Simulation summary

Zr6Co2Au (Immm) by r2SCAN meta-GGA -> formation energy -0.24 eV per atom
Au4RhY5 (P4/mmm) by r2SCAN meta-GGA -> formation energy -0.90 eV per atom
TiAuIn (P63/mmc) by r2SCAN meta-GGA -> formation energy -0.30 eV per atom
Zn3Ni8La3 (Immm) by r2SCAN meta-GGA -> formation energy -0.27 eV per atom
ordered Ba0.375Sr0.5Ca0.125 (Immm) by r2SCAN meta-GGA -> formation energy -0.01 eV per atom
SrSi2 (P-3m1) by r2SCAN meta-GGA -> formation energy -0.42 eV per atom [measured: SrSi2 (I41/amd): formation enthalpy = -120.9 kJ/mol (298 K, Knudsen effusion mass spectrometry and weight loss)]
CeAgCs2Cl6 (Fm-3m) by r2SCAN+U -> formation energy -2.16 eV per atom
Ni5Sc2B4 (C2) by r2SCAN meta-GGA -> formation energy -0.53 eV per atom
Ni7Lu3B2 (P6_3/mmc) by r2SCAN meta-GGA -> formation energy -0.54 eV per atom
Au3Ge2Bi2 (C2/m) by r2SCAN+rVV10 -> formation energy 0.12 eV per atom
ZnNiZr (P-62m) by r2SCAN meta-GGA -> formation energy -0.45 eV per atom
SnCuBiS4 (Imma) by r2SCAN meta-GGA -> formation energy -0.39 eV per atom